## Mo2Al2CN3 in #156
MACE-MPA-0 (machine-learned potential) results
remark: without LO-TO splitting
top zone-centre optical mode: 614 1/cm

## cubic Laves phase ZrNi2
vdW-DF-cx results
lowest Γ-point phonon frequency excluding acoustic modes (imaginary reported as negative): 86.28 1/cm

## RuGa in #123, at a pressure of 3 GPa
PW91 results
density of states within about 0.2 eV of the Fermi energy: 0.923 states/eV per atom
avg. Fermi velocity v_F: 4.665 10⁵ m/s

## ordered Sn0.75Ge0.25Te0.75Se0.25 in #160, (0001) in-plane biaxial strain of -1%
PBE results
average volume per atom: 31 Å³/atom

## Cd6Se5Te in #8, (010) in-plane biaxial strain of +2.25%
PBEsol results
average volume per atom: 30 Å³/atom

## Hf3N2O3 in Cmcm, -1.5% uniaxial strain along [100]
PBEsol results
electron band mass: 0.86 m0

## collapsed tetragonal CaFe2As2 in I4/mmm, -0.8% biaxial strain in the (110) plane
PET-OMat-S (machine-learned potential) results
lowest Γ-point phonon frequency excluding acoustic modes (imaginary reported as negative): 150.3 1/cm

## LuVCd in #107
r²SCAN results
remark: not the ground state
density of states within about 0.2 eV of the Fermi energy: 0.516 states/eV per atom
avg. Fermi velocity v_F: 2.620 10⁵ m/s
near-E_F spin polarization: 2.90 %
largest atomic spin magnetic moment: 2.739 μ_B

## Mn3Fe2RuAs3 in #38
PBE results
average volume per atom: 14 Å³/atom

## lithium zinc phosphate (LiZnPO4) in #82, [001] axis strained uniaxially by -1%
PBEsol results
average volume per atom: 12 Å³/atom
expt.: unstrained LiZnPO4 (Cc): volume = 12.02 Å³/atom (diffraction)

## β-RuTa
PBEsol results
density of states within about 0.2 eV of the Fermi energy: 1.535 states/eV per atom
avg. Fermi velocity v_F: 3.480 10⁵ m/s

## ordered Hf0.25Zr0.75O2 in #25, (100) biaxial strain, ε_∥ = +1.6%, ε_⊥ = 0
HSE06@PBE results
computed minimum direct band gap: 6.177 eV

## zirconium oxide (ZrO2) in #137, [110] axis strained uniaxially by +0.5%
PBE results
computed minimum direct band gap: 4.104 eV
expt.: ZrO2 (tetragonal, P42/nmc): smallest direct gap = 5.87 eV (film, nanostructure, 5 nm layers in Al2O3 nanolaminate, Al2O3 absorption subtracted, optical transmission and reflection)

## SnSi4C3Ge2 in #160
PBEsol results
computed band gap E_g: 0.0 eV

## Fe3SnGe in #160, (0001) biaxial strain, ε_∥ = -2.25%, ε_⊥ = 0
PBE results
density of states within about 0.2 eV of the Fermi energy: 0.630 states/eV per atom
near-E_F spin polarization: 7.40 %
largest atomic spin magnetic moment: 2.046 μ_B
E_strain: 17.25 meV per atom
average in-plane stress (tensile positive): -8.464 GPa

## ScInN2 in R-3m, -1.5% uniaxial strain along [0001]
HSE03 results
computed band gap E_g: 3.0 eV

## AlB2N3 in Amm2, at 2 GPa
PBE+D3(BJ) results
average volume per atom: 10 Å³/atom

## ordered W0.5Mo0.5S2 in #187, (0001) in-plane biaxial strain of -3%
GFN1-xTB (tight binding) results
remark: doubtful: it relaxed to a cell whose proportions differ from the given one's by over 8%
average volume per atom: 16 Å³/atom

## lithium metaarsenite (LiAsO2) in #99, keeping the LiSbO2 lattice
GW (G0W0@PBE) results
computed band gap E_g: 2.0 eV

## hexagonal gallium(III) nitride
PBEsol results
lowest Γ-point phonon frequency excluding acoustic modes (imaginary reported as negative): 132.9 1/cm

## ordered Hg0.25Mg0.75S in #156
GW (G0W0@PBEsol) results
computed minimum direct band gap: 2.042 eV

## ordered Ba0.5Sr0.5TiO3 in #123
PBE results
remark: doubtful
m_h* (harmonic average over directions): 1.155 m0

## NaLaSn2O6 in #123
PBE+D3 results
remark: doubtful: it includes the strain energy of another functional's geometry
enthalpy of formation: -2.1 eV per atom

## rock-salt SnS in Fm-3m, +1% biaxial strain in the (001) plane
SevenNet-l3i5 (machine-learned potential) results
average volume per atom: 25 Å³/atom
expt.: unstrained SnS (Fm-3m): volume = 24.39 Å³/atom (diffraction)

## distrontium rhodate (Sr2RhO4) in #139, at a pressure of 3 GPa
r²SCAN results
computed band gap E_g: 0.0 eV

## ordered ZnS0.5Se0.5 in #115, (001) in-plane biaxial strain of -1%
CHGNet 0.3.0 (machine-learned potential) results
E_strain: 0.851 meV per atom
average in-plane stress (tensile positive): -0.560 GPa

## TaReS2Se2 in P-6m2
PBE+D3(BJ) results
average volume per atom: 19 Å³/atom

## Sn2Sb2Te5 in #160
LDA results
average volume per atom: 32 Å³/atom

## RuCo2PdSi8 in #47
r²SCAN results
average volume per atom: 14 Å³/atom

## Li2CuClBr2 in #156
PBE+D3(BJ) results
enthalpy of formation: -1.3 eV per atom

## zirconium silicon sulfide (ZrSiS) in #129, (001) in-plane biaxial strain of +1%
LDA results
remark: without LO-TO splitting
top zone-centre optical mode: 348 1/cm
expt.: unstrained ZrSiS (tetragonal PbFCl-type, P4/nmm): highest zone-centre phonon = 347 cm⁻¹ (single crystal, 300 K, Raman spectroscopy)

## ordered MoS1.25Se0.75 in #156, (0001) in-plane biaxial strain of -1%
HSE06@PBE results
computed band gap E_g: 0.9 eV